Computed values

Ca2PdInN (P4/mmm) / HSE06 / formation energy per atom: -0.4 eV atom⁻¹
Li2Tl2STeSe2 (P1) / MACE-MPA-0+D3(BJ) (machine-learned potential) / transverse sound velocity v_t of the polycrystalline aggregate: 1.407 km s⁻¹ / θ_D from the mean sound velocity: 157.1 K
InGaAsP (P-4m2), +1.5% uniaxial strain along [001], other dimensions held / PET-OMat-S (machine-learned potential) / lowest zone-centre optic mode frequency (negative when imaginary): 51.73 cm-1
LiSrP (R-3m) / evGW@r²SCAN / calculated electronic band gap: 2.3 eV
KGaTe2 (I4/mcm) / r2SCAN / lowest zone-centre optic mode frequency (negative when imaginary): 60.70 cm-1
Ga4S4TeSe (Imm2) / PBEsol / electron band mass: 0.41 m0
Li3Sr3P2Sb (P-62m) / PBEsol / formation energy per atom: -1.0 eV atom⁻¹
Hf2LiIn (P4/mmm) / HSE06 / lowest zone-centre optic mode frequency (negative when imaginary): 89.91 cm-1
CuNbO3 (C2/m), +2.4% biaxial strain in the (001) plane / r2SCAN / total energy per atom referenced to zero strain: 4.998 meV per atom / direction-averaged in-plane stress σ_ip (positive for tension): 2.400 GPa
Mn2FeCoNi8 (Fmmm) / MEAM (force field) (remark: not the ground state) / Hill shear modulus: 74.97 GPa / VRH Young's modulus: 197.9 GPa / Γ-point frequency of the computational cell's topmost phonon branch: 300.7 cm-1 / enthalpy of mixing ΔH_mix from the Pmmm end members MnCoNi4 and MnFeNi4: 3.080 meV per atom / ν (Hill average): 0.320 / longitudinal acoustic velocity (polycrystalline average): 5.775 km s⁻¹
ordered Mg0.8Zn0.2S (I-4m2) / r²SCAN+rVV10 / formation energy per atom: -1.6 eV atom⁻¹
Pt2Ni2AgIrAl6 (I4mm) / PBEsol / electronic density of states near the Fermi level (within about 0.4 eV): 0.338 states/eV per atom / Hill shear modulus: 56.69 GPa / VRH Young's modulus: 154.1 GPa / Γ-point frequency of the computational cell's topmost phonon branch: 365.9 cm-1 / ν (Hill average): 0.359 / longitudinal acoustic velocity (polycrystalline average): 5.093 km s⁻¹
ZrIrGa5 (P4/mmm) / LDA / formation energy per atom: -0.5 eV atom⁻¹
Ba2CaSnTe4 (P2/m) / HSE06 / calculated electronic band gap: 1.9 eV
Nb4W3Mo2 (P-3m1) / PET-OMAD-S (machine-learned potential) (remark: without LO-TO splitting) / highest optical phonon frequency at Γ: 238 cm-1
In2GaN3 (P-3m1), -1% biaxial strain in the (0001) plane / PBEsol / a-axis lattice constant: 3.157 Å / c lattice constant: 7.882 Å / calculated density: 8.331 g/cm³ / mean nearest-neighbor separation: 2.222 Å / smallest first-neighbour distance of nitrogen: 2.162 Å / largest N–ligand distance in the first coordination shell: 2.301 Å
La3SbBi2 (Immm) / WC / electronic density of states near the Fermi level (within about 0.4 eV): 0.212 states/eV per atom
A15 Cr3Pt (Pm-3n), at 6 GPa / r2SCAN / V/N: 12 Å3/atom [expt.: Cr3Pt (Pm-3n) at ambient pressure: volume 13.08 Å³/atom (diffraction)]
Ru2RhPt (P2/m) / SevenNet-l3i5 (machine-learned potential) / lowest zone-centre optic mode frequency (negative when imaginary): 37.57 cm-1
In3Ga3PAs5 (Pmm2) / HSE06 / V/N: 25 Å3/atom
Sc3ZrAs2 (P-4m2), on the lattice of Sc3ZrSb2 / PBEsol / phonon-limited basal-plane resistivity at 300 K: 53.90 μΩ-cm / c-axis ρ_e-ph at 300 K: 174.4 μΩ-cm / electron-phonon mass enhancement parameter λ: 0.395 / electron mean free path at 300 K: 2.956 nm
Rb2PdF5 (P4/mmm) / HSE12s (remark: without LO-TO splitting) / highest optical phonon frequency at Γ: 558 cm-1
NbAgNi4 (F-43m) / r2SCAN / formation energy per atom: -0.1 eV atom⁻¹
AgLiTe (Pnma) / r2SCAN / formation energy per atom: -0.6 eV atom⁻¹